rock-salt NbC | SevenNet-l3i5 (machine-learned potential) | volume: 11 Å³/atom; vs expt.: volume = 11.16 Å³/atom (diffraction)
Zr₂Si (P4/nmm) | rSCAN | density of states within about 0.4 eV of the Fermi level: 0.682 states/eV per atom
ZrTiNb₄Cd₂ (Pmmm), 2 + 2 superlattice | r2SCAN+D3(BJ)-ATM | energy of formation: 0.1 eV/atom
YGe2 (P6/mmm) | PET-OMAD-S (machine-learned potential) | energy of formation: -0.6 eV/atom
NdYGa₄Sb₂ (P4/mmm), 1 + 1 superlattice | MS1 (remark: doubtful: it includes the strain energy of another functional's geometry) | energy of formation: -0.6 eV/atom
Zr₂Sc₂Co₃Ga (P4mm), 2 + 2 superlattice | LDA (VWN) | calculated band gap: 0.0 eV
orthorhombic RuB₂ | RPA@r2SCAN | energy of formation: -0.3 eV/atom
HfFeIr₂Co₂Ga₂ (P4̄m2) | MACE-MPA-0 (machine-learned potential) | volume: 14 Å³/atom
ZrHfCrSe (Amm2), 1 + 1 superlattice | BEEF-vdW | density of states within about 0.4 eV of the Fermi level: 0.733 states/eV per atom
ceria (CeO2) (Fm-3m) | GGA-PBEsol | longitudinal speed of sound in a polycrystal: 6.418 km/s | transverse speed of sound in a polycrystal: 3.322 km/s | elastic Debye temperature: 469.6 K; vs expt.: longitudinal speed of sound = 6.357 km/s (cubic fluorite, ceramic, ultrasonic time of flight in Paris-Edinburgh press), transverse speed of sound = 3.39 km/s (cubic fluorite, ceramic, ultrasonic time of flight in Paris-Edinburgh press), Debye temperature = 455 K (polycrystal, calorimetric, T^3 term of the heat capacity below 10 K)
zvyagintsevite (Pd₃Pb) | LDA | density of states within about 0.4 eV of the Fermi level: 0.469 states/eV per atom
GeSb₂Se₄, isolated sheet | MS2 (remark: doubtful) | ionization energy: 5.7 eV
ZrSeHI, isolated sheet, two layers, parallel, Se over H | HLE17 (remark: doubtful) | electron affinity: 4.0 eV
FeCoGaGe (P4/mmm), 2 + 2 superlattice | GGA-PBEsol | density of states within about 0.4 eV of the Fermi level: 0.674 states/eV per atom | spin polarisation near the Fermi level: 5.98 % | largest spin moment on one atom: 0.397 μB
Zn₂GaAl (C2/m) | r2SCAN-L (remark: doubtful: it includes the strain energy of another functional's geometry) | energy of formation: 0.1 eV/atom
ZrTiMn₂Co₂ (P4̄m2), 2 + 2 superlattice | r²SCAN (remark: doubtful) | volume: 14 Å³/atom
Ru₂CuAl₃ (Cmmm) | LDA (VWN) | density of states within about 0.4 eV of the Fermi level: 0.315 states/eV per atom
LiCoIrSi (F4̄3m), 1 + 1 superlattice | LDA | volume: 11 Å³/atom
Zr₆CdIn (Pm3̄), 1 + 1 superlattice | PET-OMAD-S (machine-learned potential) | elastic Debye temperature: 271.9 K
Nb₅V₅Cr₂ (Pmmm), 1 + 1 superlattice | optPBE-vdW (remark: doubtful: it includes the strain energy of another functional's geometry) | energy of formation: 0.1 eV/atom
AmOBr (P4/nmm) | TM | largest spin moment on one atom: 5.977 μB
VNiGe (P6̄m2) | LAK | density of states within about 0.4 eV of the Fermi level: 0.970 states/eV per atom
Zn₂GaMg (C2/m) | HSE | energy of formation: 0.0 eV/atom
RuNiPt₄ (Amm2) | r²SCAN | net moment: 0.6 μB/atom
CuSiAsTe (R3m) | HSE | density of states within about 0.4 eV of the Fermi level: 0.179 states/eV per atom
Cr2TiTe4 (C2/m) | HSE | net moment: 1.1 μB/atom
Al₃SbTe₂ (I4/mmm) | r²SCAN | volume: 24 Å³/atom
GdYRu₂Pd₂ (Imm2), 1 + 1 superlattice | PET-OMat-S (machine-learned potential) | elastic Debye temperature: 289.4 K
CrCoCuIn (P4/nmm), 1 + 1 superlattice | PET-OMat-S (machine-learned potential) | bulk modulus: 109 GPa
SrPt₂GeSi (P4/nmm) | WC (remark: doubtful: it includes the strain energy of another functional's geometry) | energy of formation: -0.9 eV/atom
Y₆Ga₂CN (P4/mmm), 1 + 1 superlattice | MVS | density of states within about 0.4 eV of the Fermi level: 0.294 states/eV per atom
Ta2V2GeSi (P4mm) | r²SCAN | energy of formation: -0.5 eV/atom